Li2BiSbO6 in P4/m
functional: LDA
formation energy from the elements: -1.53 eV atom⁻¹

Co2PdFe in P21/m
functional: PBEsol
formation energy from the elements: 0.08 eV atom⁻¹

WAsBr in P3m1
functional: MS2
remark: doubtful: it includes the strain energy of another functional's geometry
formation energy from the elements: 0.16 eV atom⁻¹

KNaSeO4 in P-3m1
functional: optB88-vdW
remark: doubtful: it includes the strain energy of another functional's geometry
formation energy from the elements: -1.53 eV atom⁻¹

Ba3Mg2Hf3Bi10 in Amm2
functional: PET-OMat-S (machine-learned potential)
formation energy from the elements: -0.21 eV atom⁻¹

MgSiN2 in P-6m2
functional: r2SCAN
remark: doubtful
formation energy from the elements: -0.63 eV atom⁻¹

MgScGaC2 in P-4m2
functional: LDA
formation energy from the elements: 0.52 eV atom⁻¹

Ga3AlBi4 in R3m
functional: PET-OMAD-S (machine-learned potential)
formation energy from the elements: 0.07 eV atom⁻¹

CeTi2Ga2Sb in P4mm
functional: PBE
formation energy from the elements: -0.28 eV atom⁻¹

ZrTiSe4 in P-4m2
functional: PBE
remark: doubtful: it includes the strain energy of another functional's geometry
formation energy from the elements: -0.90 eV atom⁻¹

Ag5CuSn2 in Pmm2
functional: r2SCAN
remark: doubtful: it includes the strain energy of another functional's geometry
formation energy from the elements: 0.07 eV atom⁻¹

In3Al2As3Sb2 in R3m
functional: PBE+D3(BJ)
formation energy from the elements: -0.15 eV atom⁻¹

CaMgPBr in R3m
functional: PBE+D3
remark: doubtful: it includes the strain energy of another functional's geometry
formation energy from the elements: -1.43 eV atom⁻¹

6H-SiC in P6_3mc, initialized in form 2 of P63mc
functional: PBEsol
formation energy from the elements: -0.27 eV atom⁻¹
experimental value: formation enthalpy -0.338 eV/atom (6H, 298 K)

Mn3PtTe4 in C2/m, spins ferromagnetic
functional: r2SCAN+rVV10
remark: doubtful: it includes the strain energy of another functional's geometry
formation energy from the elements: -0.29 eV atom⁻¹

MoReS4 in P-6m2
functional: rev-vdW-DF2
formation energy from the elements: -0.71 eV atom⁻¹

Zr6PtGa2 in P-62m
functional: PBE
formation energy from the elements: -0.56 eV atom⁻¹

Rb2SrPbBr6 in P21/c
functional: r2SCAN
remark: doubtful: it includes the strain energy of another functional's geometry
formation energy from the elements: -1.97 eV atom⁻¹

ZrTa5C6 in P-3m1
functional: r2SCAN
formation energy from the elements: -0.81 eV atom⁻¹

SrPbSc4O8 in Amm2
functional: MACE-MPA-0 (machine-learned potential)
formation energy from the elements: -3.18 eV atom⁻¹

Y2TaNbO8 in Immm
functional: r2SCAN
formation energy from the elements: -3.40 eV atom⁻¹

CdZnTe2 in R-3m
functional: PBEsol
formation energy from the elements: -0.16 eV atom⁻¹

Sc2AgSiN4 in P-6m2
functional: PBEsol
formation energy from the elements: -0.87 eV atom⁻¹

SrPbCl4 in P4/nmm
functional: LAK
remark: doubtful: it includes the strain energy of another functional's geometry
formation energy from the elements: -2.07 eV atom⁻¹

RbAlH4 in I-4m2
functional: PBE
formation energy from the elements: -0.16 eV atom⁻¹

Ni3ZnO4 in Pm-3n
functional: PBE
formation energy from the elements: -0.86 eV atom⁻¹

Cd2Zn3S3Se2 in R3m
functional: PBEsol
formation energy from the elements: -0.67 eV atom⁻¹

spinel Fe2GeO4
functional: PBEsol
formation energy from the elements: -1.33 eV atom⁻¹

ScSn2 in Fd-3m
functional: PBEsol
formation energy from the elements: -0.05 eV atom⁻¹

MgO
functional: SevenNet-l3i5 (machine-learned potential)
formation energy from the elements: -2.70 eV atom⁻¹
experimental value: formation enthalpy -601.7 kJ/mol, or -3.118 eV/atom (298 K, Kubaschewski thermochemical tables)

WVS4 in P-6m2
functional: PBE+D3(BJ)
formation energy from the elements: -0.98 eV atom⁻¹

YCuAl in P-62m
functional: LDA
remark: doubtful: it includes the strain energy of another functional's geometry
formation energy from the elements: -0.46 eV atom⁻¹